Simulation summary

r2SCAN meta-GGA gives Ag3Bi2SbS6 (#164) a lattice parameter a of 3.999 Å, a lattice parameter c of 18.94 Å, a theoretical density of 6.685 g cm⁻³ and an average nearest-neighbor distance ⟨dNN⟩ of 2.785 Å.

DFT (PBE) predicts that AlSbO4 (#152) (+3% (0001) biaxial strain) has a lattice parameter a of 5.494 Å, a lattice parameter c of 11.87 Å, a theoretical density of 3.416 g cm⁻³, an average nearest-neighbor distance ⟨dNN⟩ of 1.793 Å, a shortest Sb nearest-neighbour distance of 1.886 Å and a longest center-to-vertex distance in the Sb coordination polyhedron of 1.893 Å.

DFT (PBE) gives YNiGaAl2 (#62) a lattice parameter a of 8.110 Å, a unit-cell parameter b of 4.045 Å and a lattice parameter c of 10.68 Å.

r2SCAN meta-GGA gives hexagonal Na3Sb (external pressure of 0.5 GPa) a lattice parameter a of 5.277 Å, a lattice parameter c of 9.397 Å, a theoretical density of 2.795 g cm⁻³, an average nearest-neighbor distance ⟨dNN⟩ of 3.085 Å, a shortest Sb nearest-neighbour distance of 3.047 Å and a longest center-to-vertex distance in the Sb coordination polyhedron of 3.429 Å. Experiment gives Na3Sb (hP8, P63/mmc) at ambient pressure a = 5.37 Å. Experiment gives Na3Sb (hexagonal, P63/mmc) at ambient pressure a density of 2.67 g/cm³ (calculated density).

DFT (PBEsol) gives Cs2CoSe2 (Ibam) (remark: not the ground state) a lattice parameter a of 7.343 Å, a unit-cell parameter b of 14.13 Å, a lattice parameter c of 6.422 Å, a theoretical density of 4.811 g cm⁻³ and an average nearest-neighbor distance ⟨dNN⟩ of 2.845 Å.

DFT (PBEsol) predicts that NbTiV2Si4 (#47) (-2% (010) biaxial strain) has a lattice parameter a of 3.343 Å, a unit-cell parameter b of 4.399 Å, a lattice parameter c of 7.312 Å, a theoretical density of 5.482 g cm⁻³, an average nearest-neighbor distance ⟨dNN⟩ of 2.447 Å and a shortest Nb nearest-neighbour distance of 2.551 Å.

DFT (PBEsol) predicts that In2Ga2P3As (#160) (-1.5% (0001) biaxial strain) has a lattice parameter a of 3.971 Å, a lattice parameter c of 40.13 Å, a theoretical density of 4.880 g cm⁻³, an average nearest-neighbor distance ⟨dNN⟩ of 2.421 Å, a shortest As nearest-neighbour distance of 2.434 Å and a longest center-to-vertex distance in the As coordination polyhedron of 2.539 Å.

DFT-LDA predicts that TaNbVN3 (#156) has a lattice parameter a of 2.851 Å, a lattice parameter c of 8.281 Å, a theoretical density of 10.45 g cm⁻³, an average nearest-neighbor distance ⟨dNN⟩ of 2.132 Å, a shortest V nearest-neighbour distance of 2.083 Å and a longest center-to-vertex distance in the V coordination polyhedron of 2.090 Å.

DFT (PBEsol) gives TaNb2CN2 (#187) (+3% (0001) biaxial strain) a lattice parameter a of 3.050 Å, a lattice parameter c of 8.483 Å, a theoretical density of 9.882 g cm⁻³, an average nearest-neighbor distance ⟨dNN⟩ of 2.240 Å, a shortest N nearest-neighbour distance of 2.231 Å and a longest center-to-vertex distance in the N coordination polyhedron of 2.295 Å.

DFT (PBEsol) predicts that GaAlB2N4 (#38) has a lattice parameter a of 2.805 Å, a unit-cell parameter b of 5.604 Å, a lattice parameter c of 8.353 Å, a theoretical density of 4.409 g cm⁻³, an average nearest-neighbor distance ⟨dNN⟩ of 1.692 Å and a shortest Ga nearest-neighbour distance of 1.885 Å.

DFT (PBEsol) predicts that NbSe2F (#38) (external pressure of 6 GPa) has a lattice parameter a of 4.010 Å, a unit-cell parameter b of 9.748 Å, a lattice parameter c of 9.737 Å, a theoretical density of 4.710 g cm⁻³, an average nearest-neighbor distance ⟨dNN⟩ of 2.225 Å and a shortest Se nearest-neighbour distance of 2.375 Å.

DFT (PBE) gives cubic CsSnBr3 (#221) (external pressure of 0.5 GPa) a lattice parameter a of 5.849 Å, a theoretical density of 4.078 g cm⁻³, an average nearest-neighbor distance ⟨dNN⟩ of 3.167 Å and a mean Sn-site bond distance (CN = 6) of 2.924 Å. When CsSnBr3 (Pm-3m) at ambient pressure is measured, a = 5.804 Å (powder, 300 K).